Cd3Zn2Se3STe (space group Cm, monoclinic) (ε_[010] = -1%, uniaxial) was studied in PBEsol, where its calculated band gap equals 0.29 eV. Within HSE06, Pd2Au3In3 (space group P-62m, hexagonal) is found to have a volume of 18.4 Å³ per atom. BaCuAl3 (space group I4mm) was studied in PET-OMat-S (machine-learned potential), where its ΔE_f equals -0.22 eV atom⁻¹. Within r2SCAN, SrAl2O4 (space group Pnma) is found to have a volume of 10.2 Å³ per atom. Experimentally, SrAl2O4 (P21) has a volume of 13.71 Å³/atom (diffraction). Within r2SCAN, W2Si (space group I4/mcm, tetragonal) is found to have a (ρλ)_c of 6.337 10⁻¹⁶ Ω m². Within HSE06, davemaoite (calcium metasilicate) (space group Pm-3m, cubic) (+1.5% equibiaxial strain in (110)) is found to have a lowest zone-centre optic mode frequency (negative when imaginary) of 200.6 cm-1. ordered InI0.5Cl0.5 (space group C2/m, monoclinic) was studied in PBEsol, where its volume equals 37.0 Å³ per atom. Within HSE06, Sr2SiF8 (space group C2/m, monoclinic) (ε_[001] = +1%, uniaxial) is found to have a calculated band gap of 8.87 eV. Within HSEsol, Li2Be2PAs (space group P4mm) is found to have a calculated minimum direct band gap of 2.074 eV and a harmonic average of the effective mass of holes over crystal directions of 0.312 m0. Within r2SCAN, ZrVRu2 (space group P4/mmm) is found to have a volume of 15.4 Å³ per atom. LiTaPtZn (space group F-43m, cubic) was studied in r2SCAN, where its length of lattice vector a equals 6.139 angstrom, its mass density equals 12.87 g/cm3 and its average nearest-neighbor distance equals 2.658 angstrom. CrB-type niobium monoboride (biaxially strained by +1.6% in the (001) plane, cell otherwise fixed) was studied in HSE06, where its calculated band gap equals 0.00 eV. Measurements on unstrained NbB (B_f, Cmcm) find a band gap of 0 eV (a metal, no gap).